zinc-blende ScN [F-43m]
functional: AFQMC
volume per atom: 14.5 Å³ per atom
experiment: ScN (Fm-3m): volume 10.94 Å³/atom (diffraction)

PdRb2Se2 [Immm]
functional: r2SCAN meta-GGA
volume per atom: 29.6 Å³ per atom

GaAgS2 [Pmn2_1]
functional: r2SCAN meta-GGA
volume per atom: 21.8 Å³ per atom
experiment: GaAgS2 (I-42d): volume 21.30 Å³/atom (diffraction)

Hf3S3Se2Te [Cm]
functional: rev-vdW-DF2
volume per atom: 24.3 Å³ per atom